Simulation summary

compound & space group & theory & remark & V/N [Å3/atom] & measured \\
\hline
cubic CoPt$_{3}$ & Pm$\bar{3}$m, no. 221 & DFT-r2SCAN & doubtful: the run may have ended in a false, metastable or unconverged electronic or spin state & 14.4 & volume 14.06 Å³/atom (diffraction) \\